First-principles data

Calculations on Co (space group Fm-3m) with PBEsol yield a volume of 10.4 Å³/atom. When it is measured, the volume is 11.13 Å³/atom (diffraction).

Calculations on ordered MnSe0.25Te0.75 (space group P-6m2, hexagonal) with PET-OMat-S (machine-learned potential) (remark: not the ground state) yield a volume of 22.2 Å³/atom.

Calculations on Hf3NbN4 (space group R-3m, rhombohedral) (-2% biaxial strain in the (0001) plane) with PBE (remark: doubtful) yield a density of states within about 0.2 eV of the Fermi level of 0.354 states/eV per atom and an energy relative to the unstrained cell of 13.53 meV/atom.

Calculations on Na2SnWO6 (space group R-3, rhombohedral) (+0.75% biaxial strain in the (0001) plane) with PBEsol yield a strain normal to the (0001) plane of -0.568 %.

With LDA, we obtain for W4S5Se3 (space group Cm) (Cm order with 25% unlike pairs) a theoretical smallest direct gap of 1.412 eV.

With PBEsol, we obtain for PbTi3O4H6 (space group Fm-3m, cubic) (at 12 GPa) a volume of 8.5 Å³/atom.

Calculations on Ge3SiO8 (space group P2/m) (+2% biaxial strain in the (100) plane, other dimensions held) with rigid-ion Morse (force field) yield an energy relative to the unstrained cell of 15.33 meV/atom and a mean in-plane stress, positive in tension of 12.86 GPa.

Calculations on Sr2ZnTeO6 (space group C2/m) (+0.75% biaxial strain in the (001) plane) with PBEsol yield a theoretical band gap of 1.61 eV. Measurements on unstrained Sr2ZnTeO6 (C2/m) find a band gap of 4.14 eV (powder, 298 K, diffuse reflectance).

Calculations on Ru3NiCuAl3 (space group Amm2, orthorhombic) (+0.5% biaxial strain in the (001) plane) with PBE yield a longest distance from Ru to its first shell of neighbours of 3.033 Å and a strain normal to the (001) plane of -0.361 %.

With LDA, we obtain for ZnSnO2 (space group P4mm, tetragonal) a volume of 15.6 Å³/atom.

Calculations on ScZnAlC2 (space group P-4m2) (at 3 GPa) with PBEsol yield a volume of 12.9 Å³/atom.

Calculations on ordered Hf0.125Ti0.875Si0.875Ge0.125 (space group Pm, monoclinic) (+4.5% biaxial strain in the (001) plane) with AM05 yield a density of states within about 0.4 eV of the Fermi level of 0.475 states/eV per atom.

Calculations on Ti2IrCo2Al (space group Amm2) with PBEsol yield a density of states within about 0.2 eV of the Fermi level of 0.747 states/eV per atom.

With PBEsol, we obtain for MnFeNi2 (space group P4/mmm, tetragonal) (remark: not the ground state; without LO-TO splitting) a highest zone-center phonon frequency of 311 cm-1.

With HSE06@PBE, we obtain for ordered Ga0.6Al0.4P (space group Cm, monoclinic) a theoretical band gap of 2.24 eV.

With PBEsol, we obtain for Sr2ZrRuO6 (space group I4/m, tetragonal) (-2.4% biaxial strain in the (100) plane) a density of states within about 0.2 eV of the Fermi level of 0.265 states/eV per atom, a spin polarisation near the Fermi level of -91.95 % and a largest spin moment on one atom of 1.398 μB.

With LDA, we obtain for wurtzite CdSe a theoretical smallest direct gap of 0.265 eV. Experiment gives it a band gap of 1.73 eV (bulk).

Calculations on FePtPd (space group P3m1, trigonal) with PBE (remark: not the ground state) yield a net magnetic moment of 1.22 μB/atom.

Calculations on HgIn2As2Br2 (space group C2, monoclinic) with PBEsol yield a theoretical smallest direct gap of 1.367 eV.

With r2SCAN+D3(BJ), we obtain for PaOBr3 (space group C2/m, monoclinic) a lowest optical phonon at the zone centre (negative if imaginary) of 24.83 cm⁻¹.

With PBE, we obtain for Ge3Si (space group Cm) a lattice constant a of 14.93 Å, a lattice constant b of 4.005 Å, a lattice constant c of 6.935 Å, a density of 4.450 g/cm³, a mean distance to the nearest neighbour of 2.443 Å and a β of the conventional cell of 117.7 °.

With SevenNet-l3i5 (machine-learned potential), we obtain for NaInRe2O8 (space group I-4) a lowest optical phonon at the zone centre (negative if imaginary) of -29.84 cm⁻¹.

Calculations on SnSi4C3Ge2 (space group P3m1, trigonal) with optB86b-vdW yield a density of states within about 0.2 eV of the Fermi level of 0.233 states/eV per atom.

With LDA, we obtain for Cd2AsBr (space group R3m, rhombohedral) a formation energy of -0.32 eV/atom.